Ta2NbWO8 [#44] | PBEsol | density of states within about 0.4 eV of the Fermi energy 0.396 states/eV per atom | modulus of rigidity (Hill average) 102.2 GPa | E_VRH 272.3 GPa
Ru8CuAl7 [#139], (001)-plane biaxial strain: +0.5% | PBEsol | density of states within about 0.4 eV of the Fermi energy 0.836 states/eV per atom | strain energy per atom 0.666 meV per atom | mean in-plane stress σ_∥ (positive = tensile) 1.624 GPa
W3Mo5N8 [P3m1], +0.8% uniaxial strain along [0001] | r2SCAN | density of states within about 0.4 eV of the Fermi energy 0.354 states/eV per atom | strain energy per atom 1.289 meV per atom | uniaxial stress σ (positive in tension) 5.276 GPa
NbMoS4 [#164] | optB88-vdW (remark: doubtful: the average over energy may be far from the value at the Fermi level itself, and can even change the other way) | density of states within about 0.4 eV of the Fermi energy 0.357 states/eV per atom
MnTe2 [#205] | PBEsol | density of states within about 0.4 eV of the Fermi energy 0.738 states/eV per atom | spin polarization near the Fermi level -22.85 % | largest local spin magnetic moment μ_spin 3.436 μ_B; vs measured: ordered moment 5 μB (pyrite, for Mn)
TiMn2 [P63/mmc], -3% uniaxial strain along [1-100] | PBE | density of states within about 0.4 eV of the Fermi energy 1.239 states/eV per atom
Ag9InSnBi [P3m1] | PBEsol | density of states within about 0.4 eV of the Fermi energy 0.329 states/eV per atom
PtMnSb [#119] | LDA (remark: not the ground state) | density of states within about 0.4 eV of the Fermi energy 0.536 states/eV per atom | largest local spin magnetic moment μ_spin 3.716 μ_B; vs measured: PtMnSb (F-43m): ordered moment 4.02 μB (for Mn, XMCD sum rules)
Ag2CuAl [#15] | r2SCAN | density of states within about 0.4 eV of the Fermi energy 0.258 states/eV per atom
Mn3AlC [#221], FM | LDA (VWN) | density of states within about 0.4 eV of the Fermi energy 0.943 states/eV per atom | spin polarization near the Fermi level -21.69 % | largest local spin magnetic moment μ_spin 1.197 μ_B; vs measured: Mn3AlC (perovskite type, Pm-3m): ordered moment 1.25 μB (for Mn)
VMn3O8 [#47] | PBEsol | density of states within about 0.4 eV of the Fermi energy 0.290 states/eV per atom | spin polarization near the Fermi level 13.75 % | largest local spin magnetic moment μ_spin 2.640 μ_B
TiTaNbCo9 [#38], -4.5% [001] uniaxial strain | r2SCAN (remark: doubtful: the average over energy may be far from the value at the Fermi level itself, and can even change the other way) | density of states within about 0.4 eV of the Fermi energy 0.936 states/eV per atom
CsRe2O6 [#227] | PBEsol | density of states within about 0.4 eV of the Fermi energy 0.611 states/eV per atom | spin polarization near the Fermi level 2.04 % | largest local spin magnetic moment μ_spin 0.738 μ_B
MnSb2Se4 [C2/m], no spin | r2SCAN | density of states within about 0.4 eV of the Fermi energy 0.952 states/eV per atom
NbRe3S4Se4 [#6] | LDA | density of states within about 0.4 eV of the Fermi energy 0.204 states/eV per atom
ZrSi [#63] | PBEsol | density of states within about 0.4 eV of the Fermi energy 0.445 states/eV per atom
Hf2ZrNbO8 [#115] | PBE (remark: doubtful) | density of states within about 0.4 eV of the Fermi energy 0.263 states/eV per atom
HfVS4 [#12], ↑↓↑↓ spin stacking of (001) planes | PBE+D3(BJ) (remark: doubtful) | density of states within about 0.4 eV of the Fermi energy 0.553 states/eV per atom
KCo2Zn9 [#191], under 3 GPa | LAK (remark: doubtful: the cell's symmetry or starting geometry may have kept it from a lower structure) | density of states within about 0.4 eV of the Fermi energy 0.505 states/eV per atom
ScCu4Al8 [I4/mmm] | r2SCAN | density of states within about 0.4 eV of the Fermi energy 0.257 states/eV per atom
Sn2Pb4C3Ge3 [#156] | LDA | density of states within about 0.4 eV of the Fermi energy 0.325 states/eV per atom
ordered W0.5Mo0.5Al5 [#149], +2% [11-20] uniaxial strain | revPBE+SOC | density of states within about 0.4 eV of the Fermi energy 0.199 states/eV per atom
rutile VO2 [#136], ↑↓↑↓ spin stacking of (001) planes | PBEsol | density of states within about 0.4 eV of the Fermi energy 0.750 states/eV per atom | largest local spin magnetic moment μ_spin 0.000 μ_B | energy difference E − E_FM (reference initialized as FM) 44.77 meV per V atom
Li2Pd3SSe8 [R-3m] | r2SCAN | density of states within about 0.4 eV of the Fermi energy 0.455 states/eV per atom
ordered CuS0.5Se0.5 [#187], under 9 GPa | WC | density of states within about 0.4 eV of the Fermi energy 0.307 states/eV per atom
TaSSe [#187] | PBE (remark: doubtful) | density of states within about 0.4 eV of the Fermi energy 0.645 states/eV per atom
TiTaNbC3 [#164], P-3m1-type order, 33% pairs of dissimilar atoms | PBEsol | density of states within about 0.4 eV of the Fermi energy 0.315 states/eV per atom | energy relative to the ordered P3m1 structure 0.205 meV per atom
Fe3Co4Pt5 [#47] | LDA | density of states within about 0.4 eV of the Fermi energy 0.999 states/eV per atom | spin polarization near the Fermi level -46.50 % | largest local spin magnetic moment μ_spin 2.978 μ_B
YBiSc8Ga2N12 [C2/m] | LDA | density of states within about 0.4 eV of the Fermi energy 0.124 states/eV per atom
Zr2CN [#123], applied [110]–[001] shear of +1.2% | r2SCAN | density of states within about 0.4 eV of the Fermi energy 0.247 states/eV per atom | strain energy per atom 0.989 meV per atom | shear component of the stress tensor 1.990 GPa
Co3Ni2Si10 [C2/m], +2.25% shear strain between [010] and [001] | r2SCAN | density of states within about 0.4 eV of the Fermi energy 0.193 states/eV per atom
Hf5ZrCN5 [#156], under 8 GPa | r2SCAN | density of states within about 0.4 eV of the Fermi energy 0.265 states/eV per atom